DFT-PBEsol predicts that ordered GeS0.125Se0.375Te0.5 (R-3m) has a lowest ω_opt(Γ) (< 0 if imaginary) of -110.3 cm⁻¹.
mBEEF gives InBN2 (P-4m2) an atomic volume of 10.0 Å3/atom.
DFT-PBEsol predicts that Y2CuIn (Fm-3m) has a D(E) averaged from about 0.2 eV below to about 0.2 eV above EF of 0.879 states/eV per atom, a mean carrier speed at the Fermi energy of 2.176 10⁵ m/s, a Hill shear modulus of 29.68 GPa, an E_Hill of 77.95 GPa, a single-crystal elastic constant C11 of 96.76 GPa and a single-crystal elastic constant C12 of 55.92 GPa.
DFT-HSE06 predicts that CaHOF (R3m) (under biaxial strain of -0.8% in the (0001) plane) (remark: without LO-TO splitting) has an ω_max(Γ) of 3735 cm⁻¹.
Stillinger-Weber (force field) predicts that ordered HgSe0.6Te0.4 (R3m) has an atomic volume of 30.3 Å3/atom.
DFT-r2SCAN predicts that Sc3FeO (Pm-3m) (-1.5% biaxial strain in the (111) plane) has a calculated bandgap energy of 0.00 eV.
MACE-MPA-0 (machine-learned potential) gives YZnPO (R-3m) a formation enthalpy of -1.93 eV/atom.
GAM predicts that Nb3Al5 (Cmmm) has a D(E) averaged from about 0.2 eV below to about 0.2 eV above EF of 0.500 states/eV per atom, a Hill shear modulus of 85.30 GPa, an E_Hill of 215.7 GPa, a Poisson's ratio (Voigt–Reuss–Hill average) of 0.264, a polycrystalline longitudinal sound velocity of 7.062 km s⁻¹ and an isotropic aggregate VS of 3.997 km s⁻¹.
r2SCAN+D3(BJ)-ATM gives MgLu2HfO6 (R-3) a formation enthalpy of -3.59 eV/atom.
DFT-PBEsol predicts that magnesium dititanate (Pmmn) has an atomic volume of 12.0 Å3/atom. Measurements on MgTi2O5 (Cmcm) find a volume of 11.37 Å³/atom (diffraction).
DFT-PBEsol gives Ca2CrSbO6 (C2/m) an isotropic aggregate VS of 3.953 km s⁻¹ and a Debye temperature from elastic wave velocities of 583.4 K.
GW (G₀W₀@PBE) predicts that Ba2H3Br (P-3m1) (under +1.5% shear between [11-20] and [1-100]) has a calculated bandgap energy of 3.61 eV.
MVS gives K3Ta2AsO9 (P-3m1) a conduction-band effective mass of 0.71 m₀.
r2SCAN+rVV10 predicts that TiPdNiAl (F-43m) has a D(E) averaged from about 0.2 eV below to about 0.2 eV above EF of 0.807 states/eV per atom and a mean carrier speed at the Fermi energy of 3.138 10⁵ m/s.
optB88-vdW gives ordered In0.8Ga0.2P (Imm2) (remark: doubtful: it includes the strain energy of another functional's geometry) a formation enthalpy of -0.24 eV/atom.
DFT-r2SCAN gives CdPtSn2O6 (Cmmm) (+1.5% uniaxial strain along [001]) a unit-cell parameter a of 7.464 Å, a unit cell dimension b of 10.32 Å, a lattice constant c of 3.295 Å, a calculated density of 8.389 g/cm^3, an avg. NN distance rNN of 2.065 Å and a shortest O–X distance (X in the first shell) of 2.002 Å.
PET-OMat-S+D3(BJ) (machine-learned potential) gives Rb2BaThS4 (P2/m) (remark: without LO-TO splitting) an ω_max(Γ) of 276 cm⁻¹.
DFT-HSE06 gives Cu2HgIn2Se4S (Cm) a calculated bandgap energy of 0.47 eV.
DFT-HSE06 predicts that titanium monoxide (P-6m2) has an atomic volume of 9.5 Å3/atom. Measurements on TiO (Fm-3m) find a volume of 9.89 Å³/atom (diffraction).
DFT (LDA) gives Cs3Rb2AuSb2 (R-3m) (remark: doubtful: it includes the strain energy of another functional's geometry) a formation enthalpy of -0.50 eV/atom.
DFT-HSE06 predicts that RbInS2 (I-4m2) has a calculated minimum direct band gap of 2.754 eV.
DFT-r2SCAN gives BaRhGe3 (I4mm) an e-ph resistivity at 300 K (I ∥ ab) of 30.27 μΩ·cm, a phonon-induced electrical resistivity in the c direction at 300 K of 25.10 μΩ·cm, an electron-phonon coupling parameter of 0.415 and a mean free path le of conduction electrons at 300 K of 8.177 nm.
DFT-HSE06 gives HfMo3 (P4/mmm) a formation enthalpy of 0.06 eV/atom.
DFT-r2SCAN gives ScCo2Sn (Fm-3m) (remark: without LO-TO splitting) an ω_max(Γ) of 264 cm⁻¹.
PET-OMat-S (machine-learned potential) gives CaMgAgY (F-43m) (uniaxially strained by +3.6% along [110]) a ΔE vs. the undeformed cell of 5.183 meV atom⁻¹ and a σ_uniaxial (tensile > 0) of 1.798 GPa.
RPA@r2SCAN predicts that MgGeF4 (Amm2) (remark: doubtful: it includes the strain energy of another functional's geometry) has a formation enthalpy of -2.68 eV/atom.
DFT-PBEsol gives cobalt phosphosulfide (Pmn2_1) (uniaxially strained by +2% along [100]) (remark: without LO-TO splitting) an ω_max(Γ) of 461 cm⁻¹.
DFT-r2SCAN predicts that Pt2Mo-type VNi2 has an atomic volume of 11.1 Å3/atom. In the lab, it shows a volume of 11.57 Å³/atom (diffraction).
DFT-PBEsol gives Sc3Ni2Zn (P4/mmm) (under biaxial strain of -2.4% in the (100) plane) a lattice constant c of 9.334 Å, a calculated density of 5.578 g/cm^3, an avg. NN distance rNN of 2.715 Å, a shortest Zn–X distance (X in the first shell) of 2.811 Å, a longest center-to-vertex distance in the Zn coordination polyhedron of 3.263 Å and a lattice strain Δd/d0 of the (100) planes of 2.587 %.
DFT-PBEsol predicts that Li4TiSnN4 (C2/m) (remark: doubtful: the cell and its end members may not have kept one structure) has an enthalpy of mixing ΔH_mix from the P-3m1 end members Li2TiN2 and Li2SnN2 of 64.41 meV atom⁻¹.
r2SCAN0 gives magnesium boron nitride (P4/mmm) an atomic volume of 10.5 Å3/atom. Measurements on Mg3BN3 (P63/mmc) find a volume of 12.46 Å³/atom (diffraction).
HSE12s predicts that 1T-VTe2 (P-3m1) (-3% biaxial strain in the (0001) plane) has a largest local spin magnetic moment μ_spin of 1.961 μB.